PET-MAD-S 1.6 (machine-learned potential) run on In2Al2As3P (Pm) finished: volume = 24.8 Å^3/atom
vdW-DF-C09 run on ReSSe (P3m1) finished: volume = 18.2 Å^3/atom
vdW-DF-C09 run on GaAl2B3N6 (Cm), +0.75% uniaxial strain along [010] finished: volume = 9.0 Å^3/atom
EAM (force field) run on PdPt3 (Fm-3m) finished: volume = 15.5 Å^3/atom
r2SCAN+D3(BJ) run on zinc blende CdTe (F-43m), +0.75% biaxial strain in the (001) plane finished: volume = 34.5 Å^3/atom [experimental value: unstrained CdTe (F-43m): volume 34.01 Å³/atom (diffraction)]
WC run on IrPtAl2 (P4/mmm) finished: volume = 14.0 Å^3/atom
PBEsol run on In2AlSb3 (I-4m2) finished: volume = 32.7 Å^3/atom
MACE-MPA-0 (machine-learned potential) run on BiRuO3 (R3c), -1.5% uniaxial strain along [0001] finished: volume = 12.7 Å^3/atom